Formula & Space group & System & Theory & Remark & Result & measured \\
\hline
CaC2-type BaO2 & - & (001)-oriented surface, 10.1 Å thick film & HSE06@PBE & - & calculated energy gap 4.11 eV & - \\
rhombohedral Sb2SeTe2 & R3m, rhombohedral & sheet, 2-layer & r2SCAN+D4 & doubtful & valence band maximum below the vacuum level 4.87 eV & - \\
tetragonal tantalum phosphide TaP4 & P4/mmm, tetragonal & (101)-oriented surface, 5.4 Å thick film & DFT (PBE) & - & DOS within ~0.2 eV of EF 0.441 states/eV per atom & - \\
monoclinic ordered Hf0.5Zr0.5O2 & C2/m, monoclinic & Sb_Zr defect, with 16.7% antimony & DFT (PBE) & - & net μ_spin per cell 1 μ_B; largest local magnetic moment (spin contribution) 0.149 μ_B & - \\
rhombohedral magnesium platinum oxide Mg2Pt3O8 & R-3m, rhombohedral & - & SevenNet-l3i5 (machine-learned potential) & without LO-TO splitting & highest optical phonon frequency at Γ 626 1/cm & - \\
Mg2GeSiO6 & R3 & - & DFT (PBE) & - & hole effective mass (harmonic mean over directions) 2.295 m0 & - \\
rhombohedral cadmium platinum fluoride CdPtF6 & R-3, rhombohedral & Au_Cd defect, sublattice concentration 1/4 & DFT (PBEsol) & - & net μ_spin per cell 1 μ_B; largest local magnetic moment (spin contribution) 0.437 μ_B & - \\
monoclinic ordered CaAs0.5P2.5 & Cm, monoclinic & - & PET-OMAD-S (machine-learned potential) & - & S-wave velocity of the polycrystalline material 2.626 km/s; elastic Debye temperature θD 323.4 K & - \\
FeCoNi & P2/m & (001) surface, 6.1 Å film & DFT (PBE) & - & work function 4.96 eV & - \\
MnP-type GeNi & - & (001)-oriented surface, 8.8 Å thick film & DFT (PBE) & - & work function 4.50 eV & - \\
rhombohedral ordered Cd0.5Zn0.5Se0.5Te0.5 & R3m, rhombohedral & - & DFT (PBE) & - & lattice parameter a 4.368 Å; lattice parameter c 21.36 Å; D_calc 5.425 g/cm³; average nearest-neighbor distance ⟨dNN⟩ 2.578 Å; shortest interatomic distance 2.479 Å & - \\
ilmenite NaNbO3 & - & Va_Na[0] defect, 40-atom supercell & DFT (PBEsol) & - & net μ_spin per cell 0.999 μ_B; largest local magnetic moment (spin contribution) 0.088 μ_B & - \\
monoclinic CrPS4 & C2/m, monoclinic & sheet, 2-layer & DFT (LDA) & - & calculated energy gap 0.45 eV & bulk CrPS4 (C2/m): optical gap 1.4 eV (optical absorption edge) \\
Ti2InC & P63/mmc & neutral Ti vacancy, 32-atom cell & DFT (PBE) & - & DOS within ~0.4 eV of EF 0.501 states/eV per atom & - \\
monoclinic HfO2 & P21/c & (001) surface, 5.2 Å film & DFT (PBE) & - & surface energy 1.16 J m⁻² & - \\
B20 RhSn & - & (001)-oriented surface, 10.3 Å thick film & DFT (PBEsol) & - & surface energy 1.21 J m⁻² & - \\
monoclinic BiSb3Te6 & Cm, monoclinic & Va_Sb[0] defect (site 2 of 3), 30-atom supercell & DFT (r2SCAN) & - & DOS within ~0.4 eV of EF 0.191 states/eV per atom & - \\
monoclinic hafnium tantalum selenide HfTaSe4 & P2/m, monoclinic & sheet, 2-layer & PBE+D3(BJ) & - & calculated energy gap 0.00 eV & - \\
Pt3S2Se4 & - & sheet & revPBE & - & valence band maximum below the vacuum level 5.71 eV & - \\
ZnGeAs2 & R3m & neutral Li interstitial, 28-atom cell & revPBE+D3(BJ) & - & DOS within ~0.4 eV of EF 0.164 states/eV per atom & - \\
monoclinic ordered Hf0.5Ti0.5SnS2.5Se1.5 & Pm, monoclinic & - & rev-vdW-DF2 & - & average volume per atom 23.2 Å3/atom & - \\
hexagonal ordered In0.5Ga0.5Se & P63mc, hexagonal & sheet, 3-layer & r2SCAN+D3(BJ) & doubtful & EA 4.86 eV & - \\
cubic ordered AlAs0.25P0.75 & P-43m, cubic & - & WC & - & electron effective mass 0.30 m0 & - \\
monoclinic ordered In0.8Ga0.2Te & C2/m, monoclinic & (100)-oriented surface, 18.6 Å thick film & DFT (r2SCAN) & - & DOS within ~0.2 eV of EF 0.386 states/eV per atom & - \\